Calculated properties

Q: What does r²SCAN+D3(BJ) give for BiTeCl [P63mc]?
A: The cell volume per atom is 33.0 A^3/atom.

Task: estimate the DFT-PBE result for MoO2Se [P4/mmm].
Answer: cell volume per atom 18.3 A^3/atom

Q: What does DFT-PBE give for AgBiSe2 [P4/mmm]?
A: The cell volume per atom is 25.4 A^3/atom.
Experiment gives AgBiSe2 (R-3m) a volume of 24.77 Å³/atom (diffraction).

Q: What does DFT-r2SCAN give for In7AlAs8 [Pmm2] (+4.5% biaxial strain in the (001) plane)?
A: The cell volume per atom is 28.8 A^3/atom.

Task: estimate the DFT-PBE result for LiScCu2O4 [P4/mmm].
Answer: cell volume per atom 10.5 A^3/atom

Q: What does SevenNet-l3i5 (machine-learned potential) give for InAlP2 [P3m1] (+2% uniaxial strain along [1-100])?
A: The cell volume per atom is 23.7 A^3/atom.

Task: estimate the DFT-PBE result for TaTi3Si4 [Pmmm] (at 4.5 GPa).
Answer: cell volume per atom 14.5 A^3/atom

Task: estimate the SevenNet-0+D3(BJ) (machine-learned potential) result for KCdSb [P4/nmm] (+1.5% uniaxial strain along [110]).
Answer: cell volume per atom 31.4 A^3/atom

Q: What does PET-OMat-S (machine-learned potential) give for Fe2CoPd [P4/mmm]?
A: The cell volume per atom is 12.7 A^3/atom.

Q: What does PET-OMat-S (machine-learned potential) give for ZrNb5CN5 [P3m1] (+1% uniaxial strain along [11-20])?
A: The cell volume per atom is 11.2 A^3/atom.

Q: What does DFT-PBE give for PbHgSeTe [R3m] (at 2 GPa)?
A: The cell volume per atom is 28.1 A^3/atom.

Q: What does rSCAN give for Hf2SiN4 [Fd-3m]?
A: The cell volume per atom is 11.5 A^3/atom.

Task: estimate the DFT-PBE result for In3Al3N4P2 [P3m1] (at 3 GPa).
Answer: cell volume per atom 15.9 A^3/atom

Task: estimate the GFN1-xTB (tight binding) result for SnSi3C4 [P-43m] (-0.5% biaxial strain in the (111) plane).
Answer: cell volume per atom 11.6 A^3/atom

Task: estimate the DFT (LDA) result for Ti5RuAlC3 [R3m].
Answer: cell volume per atom 12.1 A^3/atom

Task: estimate the DFT-PBEsol result for Ti2SnCN2 [P3m1].
Answer: cell volume per atom 10.6 A^3/atom

Q: What does DFT-r2SCAN give for Au2Cu2In3Sn [Pmm2] (+1% biaxial strain in the (010) plane)?
A: The cell volume per atom is 19.7 A^3/atom.

Task: estimate the DFT (LDA) result for CoNiAl [F-43m].
Answer: cell volume per atom 12.9 A^3/atom

Q: What does PET-OMat-S (machine-learned potential) give for GaAlP2 [P3m1]?
A: The cell volume per atom is 20.9 A^3/atom.

Q: What does GFN1-xTB (tight binding) give for ZrTi3O8 [P-4m2] (+0.75% uniaxial strain along [110])?
A: The cell volume per atom is 11.0 A^3/atom.

Q: What does DFT-PBEsol give for GeSiO4 [Pmn21] (+2.4% biaxial strain in the (001) plane)?
A: The cell volume per atom is 8.9 A^3/atom.

Task: estimate the rev-vdW-DF2 result for Sc2Ge2Te5 [P-3m1] (-1.6% biaxial strain in the (0001) plane).
Answer: cell volume per atom 27.9 A^3/atom

Task: estimate the PBE+D3 result for cubic BaF2 [Fm-3m].
Answer: cell volume per atom 20.2 A^3/atom
Experimentally, it has a volume of 19.86 Å³/atom (diffraction).

Q: What does GFN1-xTB (tight binding) give for PbSi3CGe3 [R3m] (at 1.5 GPa)?
A: The cell volume per atom is 20.9 A^3/atom.